Calculated properties

DFT (r2SCAN) run on SnS2, freestanding sheet, strained +2% along both in-plane axes finished: conduction band minimum below the vacuum level = 5.3 eV
HSE06+D3 run on C8H6Cl2N2 [Pca21] finished: average volume per atom = 11 Å3/atom [lab value: volume = 11.31 Å³/atom (293 K, diffraction)]
hybrid DFT (HSE06) run on AgCd2GaS4 [No. 31], (001) in-plane biaxial strain of -4.5% finished: computed band gap = 2.1 eV [lab value: unstrained AgCd2GaS4 (orthorhombic, Pmn21): optical gap = 2.15 eV (300 K)]
r2SCAN+rVV10 run on GeBi2S4 [No. 119] finished: average volume per atom = 24 Å3/atom
MS2 run on Na2BrI, sheet, on the lattice of Ag2BrI (remark: doubtful) finished: ionization energy = 6.2 eV
HSE06+D3 run on SeO2 [Pmc21], +1% biaxial strain in the (010) plane finished: computed band gap = 5.1 eV
DFT-PBEsol run on Rb3MnCl5 [I4/mcm] finished: c44 = 11.12 GPa, maximum local spin moment = 4.201 μB, VRH Poisson's ratio = 0.264, longitudinal wave velocity of the polycrystalline aggregate = 2.870 km/s, speed of sound (shear waves, polycrystal) = 1.626 km/s, Debye temperature from elastic constants = 173.0 K
DFT-PBEsol run on La2Cu2PbSn [No. 187] finished: formation energy per atom = -0.5 eV atom⁻¹
PET-OMat-S (machine-learned potential) run on Fe3Co4Ge [P4/mmm] finished: wavenumber of the lowest-lying optical phonon at the Brillouin zone centre (negative if imaginary) = 124.1 1/cm
rev-vdW-DF2 run on LiH3N3C3Se3Cl [No. 160] finished: average volume per atom = 18 Å3/atom
DFT (r2SCAN) run on MgNi2O4 [No. 63] finished: net spin moment = 0.3 μ_B/atom
DFT-PBEsol run on CoPt5 [No. 65] finished: net spin moment = 0.6 μ_B/atom